First-principles data

| Compound | Symmetry | lab value | Theory | Formation enthalpy [eV atom⁻¹] |
|---|---|---|---|---|
| TiNb2C2 | C2/m, monoclinic | - | r2SCAN meta-GGA | -0.74 |
| inverse Heusler Mn2CoSi | F-43m | - | r2SCAN meta-GGA | -0.32 |
| ErCrO4 | I41/amd, tetragonal | - | r2SCAN meta-GGA | -2.87 |
| Y4AuGa12 | Im-3m, cubic | - | r2SCAN meta-GGA | -0.59 |
| Fe4Pt | R-3m, rhombohedral | - | r2SCAN meta-GGA | -0.17 |
| KHCO2 | Cmcm | formation enthalpy = -679.7 kJ/mol (298.15 K, critically evaluated thermochemical data) | r2SCAN meta-GGA | -1.38 |
| Cu2BeGeS4 | I-4, tetragonal | - | r2SCAN meta-GGA | -0.62 |
| Ba2P7I | P21/m | - | r2SCAN meta-GGA | -0.88 |